monoclinic LaO₄Sb in C2/c; DFT-PBEsol; mean atomic volume 14 Å3/atom
monoclinic Ge₄NbW in C2/m; DFT-PBEsol; mean atomic volume 15 Å3/atom
Bi4SeTe5 in P2/m; DFT (LDA); mean atomic volume 32 Å3/atom
Ti10Zn8AlGa in I4/mmm; DFT-PBEsol; mean atomic volume 15 Å3/atom
orthorhombic Ag₂AuPd₅ in Cmmm; DFT (LDA); mean atomic volume 15 Å3/atom
rhombohedral AgIrLa₂ in R-3m; vdW-DF-cx; mean atomic volume 28 Å3/atom
tetragonal AsCuO₄ in I4₁md; MACE-MPA-0+D3(BJ) (machine-learned potential); mean atomic volume 10 Å3/atom
Mg3Zn2 in Immm; DFT-PBEsol; mean atomic volume 19 Å3/atom
orthorhombic SSiSr₃ in Imma; vdW-DF; mean atomic volume 36 Å3/atom
orthorhombic BiKO₅Sr₂ in Immm; DFT-HSE06; mean atomic volume 17 Å3/atom
rhombohedral AgCl₃Mg in R-3; PET-MAD-S 1.6 (machine-learned potential); mean atomic volume 22 Å3/atom
orthorhombic OSc₂Zr in Cmmm; DFT-PBEsol; mean atomic volume 17 Å3/atom
rhombohedral Ir₃RuS₈ in R-3; DFT-r2SCAN; mean atomic volume 15 Å3/atom
Ca2PbO4 in Fmmm; DFT-r2SCAN; mean atomic volume 15 Å3/atom [lab value: Ca2PbO4 (Pbam): volume 13.73 Å³/atom (diffraction)]
rosiaite-type O₆PbSb₂; r2SCAN-L; mean atomic volume 15 Å3/atom [lab value: volume 14.54 Å³/atom (diffraction)]
tetragonal FeIr₆Mn in P4/mmm; DFT-PBEsol; mean atomic volume 13 Å3/atom
CoRu3Ni3 in Imm2; DFT-r2SCAN; mean atomic volume 12 Å3/atom
tetragonal Co₄Ni in I4/m; EAM (force field); mean atomic volume 11 Å3/atom
tetragonal IrRh₂Ti₃ in P4/mmm; DFT-r2SCAN; mean atomic volume 15 Å3/atom
Pb2HgSnTe4 in P2/m; PET-MAD-S 1.6 (machine-learned potential); mean atomic volume 33 Å3/atom
monoclinic Cu₄Ge₂S₃SeTe₄Zn₂ in Cm; DFT-r2SCAN; mean atomic volume 23 Å3/atom
triclinic AuBr₃I₂K₂ in P1; DFT-HSE06; mean atomic volume 40 Å3/atom
rhombohedral MgPb₃S₄ in R-3m; PET-OMAD-S (machine-learned potential); mean atomic volume 24 Å3/atom
trigonal AlPd₃Sc₂ in P-3m1; r2SCAN+D3(BJ); mean atomic volume 16 Å3/atom